DFT results

Compound & Space group & Case & measured & Functional & Remark & Result \\
\hline
graphite (C) & P63/mmc & neutral C vacancy (site 1 of 2), 48-atom cell, from the pure elements & - & SevenNet-l3i5 (machine-learned potential) & doubtful: it includes the strain energy of another functional's geometry & defect formation enthalpy ΔHf 7.3 eV \\
CdS3SeZn3 & No. 6 & As atom occupying a Se lattice site, under +1% of biaxial strain in the (001) plane (on the ordered crystal's own axes), 1 in 4 & - & PBEsol+D3(BJ) & - & computed widest band gap in the vicinity of the Fermi level 1.482 eV; computed E_gap (HOMO-LUMO) 0.000 eV \\
iron monoaluminide & - & thin (110)-oriented layer, about 8 Å thick, with Co for the outermost Al & - & r²SCAN & - & net magnetic moment μ 1.7 μB/atom \\
HSn3 & - & two-dimensional structure, with Cl for the outermost H & - & HSE06 & doubtful: the step to a band edge, which was taken from another method's bands, may not hold here & computed bandgap 0.0 eV \\
GaInSeTe & No. 156 & As atom occupying a Se lattice site (next to 3 In), 1 in 8 & - & PBE+D3(BJ) & - & cell parameter a 4.064 Å; lattice constant c 16.58 Å; average distance from the dopant site to its 3 nearest neighbors 2.612 Å; atomic volume change ΔΩ/Ω0 -1.114 % \\
CN2Zr3(10-10) & No. 164 & 11.3 Å film & - & PBE & - & electron work function 3.5 eV \\
B2 RuTi & - & - & - & WC & - & density of electronic states g(E) within roughly 0.4 eV on either side of the Fermi level 0.294 states/eV per atom \\
IrRu3 & No. 44 & - & - & PET-OMAD-S (machine-learned potential) & - & cell volume per atom 13 Å3/atom \\
rock-salt barium monosulfide & No. 225 & - & volume 32.58 Å³/atom (diffraction) & PET-MAD-S 1.6 (machine-learned potential) & - & cell volume per atom 33 Å3/atom \\
Ge2TiZr & No. 51 & neutral Ge antisite on the Zr site, 32-atom cell, from the pure elements & - & PBEsol & - & defect formation enthalpy ΔHf 2.2 eV \\
CInTi2 MAX phase(11-20) & - & 6.2 Å film & - & PBE & doubtful: it includes the strain energy of another functional's geometry & E_surf 2.3 J m⁻² \\
rock-salt zirconium(IV) carbide & - & neutral O interstitial, 32-atom cell & - & PBEsol & - & density of electronic states g(E) within roughly 0.4 eV on either side of the Fermi level 0.162 states/eV per atom \\
GeSi3TiV & No. 21 & - & - & PBEsol & - & cell parameter a 4.705 Å; b 8.468 Å; lattice constant c 8.141 Å; ρ_calc 5.236 g/cc; mean NN distance 2.508 Å; average nearest-neighbor distance around V (CN = 10) 2.639 Å \\
Si6VW2 & No. 12 & - & - & r²SCAN & - & cell volume per atom 13 Å3/atom \\
Ga2Y & No. 191 & Cd atom occupying a Ga lattice site, 1 in 16 & - & vdW-DF-cx & doubtful: it includes the strain energy of another functional's geometry & ΔE_sub 0.8 eV \\
hexagonal diamond elemental silicon & No. 194 & - & Si (phase not stated): smallest direct gap 3.4 eV (4 K) & PBE0@PBE & - & computed lowest direct band-gap energy E_dir 2.323 eV \\